cyclohexasulfur (S): theory against experiment

Density. Calculations give 2.045 g/cm³ with HSE06+D3. Experiment gives 2.14 g/cm³ (epsilon rhombohedral (S6 rings)).

Lattice constant c. Calculations give 4.196 Å with r²SCAN+D3, 4.176 Å with r²SCAN+rVV10, 4.439 Å with r2SCAN, 4.036 Å with LDA, 4.787 Å with MS2, 4.467 Å with HSEsol, 4.386 Å with PBEsol, 4.178 Å with PBE+D3, 4.477 Å with vdW-DF2, 4.221 Å with rVV10, 4.232 Å with r²SCAN+D4, 4.126 Å with vdW-DF-cx, 4.537 Å with HSE06+D3 and 4.18 Å with optB86b-vdW. Measurements give 4.28 Å (rhombohedral, S6 rings, 298 K, X-ray diffraction), 4.27 Å (rhombohedral) and 4.225 Å (rhombohedral S6 (cyclo-S6), single crystal, 183 K, X-ray diffraction).

Highest zone-center phonon (calculated without LO-TO splitting). Calculations give 438.9 cm⁻¹ with rev-vdW-DF2, 430.5 cm⁻¹ with rVV10, 435.6 cm⁻¹ with vdW-DF3-opt1, 473.1 cm⁻¹ with r²SCAN+D3(BJ), 439 cm⁻¹ with LDA, 447 cm⁻¹ with PET-OMAD-S+D3(BJ) (machine-learned potential) and 497.9 cm⁻¹ with HSE06+D3. Measurements give 471 cm⁻¹ (183 K, Raman).

Lattice constant a. Calculations give 10.72 Å with r²SCAN+rVV10, 10.54 Å with vdW-DF-cx, 10.64 Å with HSEsol, 10.42 Å with PBEsol, 10.94 Å with r²SCANh, 10.7 Å with rVV10, 10.21 Å with LDA, 10.64 Å with optB86b-vdW, 10.73 Å with optB88-vdW, 10.76 Å with r²SCAN+D4, 10.64 Å with rev-vdW-DF2, 10.91 Å with r2SCAN, 11.42 Å with BEEF-vdW and 10.69 Å with OFR2. In the lab it is 10.9 Å (rhombohedral), 10.818 Å and 10.766 Å (rhombohedral S6 (cyclo-S6), single crystal, 183 K, X-ray diffraction).

Volume. Calculations give 23.57 Å³/atom with r²SCAN+D4, 24.45 Å³/atom with SCAN, 23.68 Å³/atom with OFR2, 23.1 Å³/atom with rVV10, 23.44 Å³/atom with optB88-vdW, 22.07 Å³/atom with vdW-DF-cx, 22.9 Å³/atom with PBEsol, 25.64 Å³/atom with r²SCANh, 20.26 Å³/atom with LDA, 25.8 Å³/atom with r²SCAN0, 22.46 Å³/atom with PBE+D3, 25.44 Å³/atom with r2SCAN, 22.76 Å³/atom with optB86b-vdW and 25.1 Å³/atom with optPBE-vdW. Measurements give 23.56 Å³/atom (183 K, diffraction) and 24.10 Å³/atom (diffraction).